formula	space group	theory	result	experiment
lithiophilite (LiMnPO4)	-	B3LYP	theoretical E_g^dir 5.65 eV	-
BeI2	I41/acd	PBEsol	length of lattice vector a 12.414 Å; c-axis lattice parameter 21.022 Å	a = 12.19, c = 21.325 Å (diffraction)
Ti3AlC2 MAX phase	-	r2SCAN	longitudinal acoustic velocity (v_L) 9.11 km s⁻¹; transverse speed of sound 5.70 km s⁻¹; θ_D 801 K	longitudinal speed of sound = 8.88 km/s (polycrystal, ultrasonic pulse-echo), transverse speed of sound = 5440 m/s (312 MAX phase), Debye temperature = 765 K (312 MAX phase, calorimetric)
rhombohedral Sn4As3	R-3m, #166	B3LYP	formation energy 0.07 eV per atom	-